Computed values

When SrTiInSi2 in Cmc2_1 is calculated with DFT (r2SCAN), the mean atomic volume is 23 Å3/atom. We ran r2SCAN+rVV10 on BaGa4C5 in P2_1/m and found that its mean atomic volume is 16 Å3/atom. When Ti2RuSi in Cmc2_1 is calculated with DFT (r2SCAN), the mean atomic volume is 15 Å3/atom. We ran r2SCAN+U on Ti2WO6 in P4_2/mnm and found that its mean atomic volume is 11 Å3/atom. When LaCu3O6 in P4/mmm is calculated with DFT (r2SCAN), the mean atomic volume is 11 Å3/atom. We ran DFT (r2SCAN) on Y2Sc3Ni3 in P2_1/c and found that its mean atomic volume is 20 Å3/atom. We ran r2SCAN+rVV10 on BiTi2O6 in P-1 and found that its mean atomic volume is 12 Å3/atom. We ran r2SCAN+rVV10 on Ba2Sb in I4/mmm and found that its mean atomic volume is 47 Å3/atom. We ran r2SCAN+rVV10 on NbBi4 in P4/mcc and found that its mean atomic volume is 30 Å3/atom. We ran DFT (r2SCAN) on Pt3Ag3C4 in P-3 (no spin) and found that its mean atomic volume is 12 Å3/atom. When Cu2ZnMn(AsO4)2 in C2/m is calculated with HSEsol, the mean atomic volume is 11 Å3/atom. When Ag2Zn2SiO5 in Ibam is calculated with DFT (r2SCAN), the mean atomic volume is 13 Å3/atom. When CuHfTaTe5 in C2/m (no spin) is calculated with r2SCAN+rVV10, the mean atomic volume is 28 Å3/atom. We ran DFT (r2SCAN) on AgScMoO5 in Pna2_1 and found that its mean atomic volume is 16 Å3/atom. When Ni2Pd11InTe4 in P4/mmm is calculated with DFT-PBEsol, the mean atomic volume is 18 Å3/atom. We ran r2SCAN+U on V2MoO5 in P-1 and found that its mean atomic volume is 11 Å3/atom. We ran hybrid DFT (HSE06) on Ca2MgZnAs2Cl2 in R3m and found that its mean atomic volume is 25 Å3/atom. When RbB2F7 in C2 is calculated with DFT (r2SCAN), the mean atomic volume is 14 Å3/atom. As measured, LaGa2 (P6/mmm) has a volume of 23.72 Å³/atom (293 K, diffraction). We ran DFT (r2SCAN) on LaGa2 in I41/amd (no spin) and found that its mean atomic volume is 24 Å3/atom. Measurements on NbO2 (I41/a) find a volume of 11.71 Å³/atom (diffraction). When NbO2 in Pbca is calculated with DFT (r2SCAN), the mean atomic volume is 11 Å3/atom. When YMoN3 in Cc is calculated with r2SCANh, the mean atomic volume is 19 Å3/atom. We ran DFT (r2SCAN) on SrAg3GaSe4 in Pnma and found that its mean atomic volume is 25 Å3/atom. When BO in Pnnm is calculated with r2SCAN+rVV10, the mean atomic volume is 10 Å3/atom. We ran r2SCAN+rVV10 on TiSn3O5 in P2_1/c and found that its mean atomic volume is 16 Å3/atom.